Simulation summary

## Al<sub>10</sub>Sb<sub>5</sub>PAs<sub>4</sub> [P1]
HSE06@PBE results
theoretical band gap: 1.64 eV

## rock-salt strontium sulfide
r²SCAN results
theoretical band gap: 2.95 eV
experimental value: band gap = 4.1 eV (298 K)

## marcasite-type iron diselenide, (100) slab, 16.5 Å film
WC results
theoretical band gap: 0.00 eV
experimental value: bulk FeSe2 (Pnnm): band gap = 0.9 eV

## SnSi<sub>3</sub> [Pmn2<sub>1</sub>], (100) slab, 8.1 Å film, hydrogen-capped
GLLB-SC results
theoretical band gap: 1.84 eV

## NiCo<sub>2</sub>Si<sub>6</sub> [P-3m1], (10-10) slab, 9.8 Å film
GGA-PBE results
theoretical band gap: 0.00 eV

## Sc<sub>4</sub>CN<sub>3</sub> [Pm-3m]
r²SCAN+D3(BJ) results
theoretical band gap: 0.00 eV

## scandium oxysulfide [I4/mmm]
HSEsol results
theoretical band gap: 2.68 eV

## RbCsCl<sub>2</sub> [P4/mmm]
GGA-PBEsol results
theoretical band gap: 4.90 eV

## VNbTa<sub>2</sub>TeSe<sub>7</sub>, 2D slab
GGA-PBE results
theoretical band gap: 0.00 eV

## ZnCdSe<sub>2</sub> [Pmc2<sub>1</sub>], (010) slab, 21.6 Å film
PBEsol+U results
theoretical band gap: 1.18 eV
experimental value: bulk ZnCdSe2 (alloy, F-43m): band gap = 2.1 eV (experimental value quoted from Adachi's 2009 compilation)

## TiGe<sub>2</sub>O<sub>6</sub> [C2]
HSE results
theoretical band gap: 5.79 eV

## Sn<sub>8</sub>PtPd [C222], (100) slab, 6.4 Å film
GGA-PBEsol results
theoretical band gap: 0.00 eV

## PbBrI [P3m1], 2D slab, 2 layers
HSE06@PBE results
theoretical band gap: 3.24 eV

## Ta4BC [I422]
optB88-vdW results
theoretical band gap: 0.00 eV

## Sn<sub>8</sub>Se<sub>5</sub>S<sub>3</sub> [Cm]
HSE results
theoretical band gap: 1.13 eV

## B1 zinc oxide, (001) slab, 12.8 Å film
PBE0@PBE results
theoretical band gap: 3.31 eV
experimental value: bulk ZnO (hexagonal, P63mc): band gap = 3.3 eV